Computed values

formula & space group & theory & computed band gap [eV] & measured \\
\hline
TiRuSi & #46 & r2SCAN & 0.00 & - \\
NaCdCl3 & #166 & HSE06+D3 & 4.32 & - \\
tetragonal LiYbF4 & - & HSE06 & 6.73 & - \\
Sc3As2 & #127 & PBE & 0.00 & - \\
Ca2RuO3Cl & #26 & r2SCAN+rVV10 & 0.00 & - \\
Mg3SiS4Br2 & #62 & r2SCAN & 4.36 & - \\
baddeleyite-type NbON & P21/c & r2SCANh & 2.70 & NbON (P21/c): band gap 2.1 eV (film) \\
Mg2Hf5O12 & #2 & HSE06 & 6.33 & - \\
KLi2TaS4 & Ama2 & HSE06 & 3.64 & - \\
γ-Ag3SI & - & rev-vdW-DF2 & 0.50 & Ag3SI (β, Pm-3m): optical gap 1.11 eV (298 K, annealed, photoacoustic spectroscopy) \\
LiVO2 & #141 & r2SCAN+U & 1.31 & - \\
wurtzite MgS & P63mc & HSE06 & 4.53 & - \\
Ni3Al6Si & #42 & r2SCAN & 0.00 & - \\
SbSeI & Pnma & HSE06 & 1.36 & band gap 1.66 eV (indirect) \\
Lu2Hf2O7 & #1 & HSE06 & 5.75 & - \\
Be2H(NH2)Br2 & C2 & an optimally tuned hybrid with spin-orbit coupling & 8.17 & - \\